DFT results

NaAuF4 (I4/mcm); PBE+D3(BJ); calculated electronic band gap 1.97 eV
Ba2O6TiZr (No. 225), +1.6% biaxial strain parallel to (110); PBE; calculated electronic band gap 2.07 eV; vs experiment: unstrained Ba2O6TiZr (alloy, Pm-3m): band gap 3.3 eV (diffuse reflectance)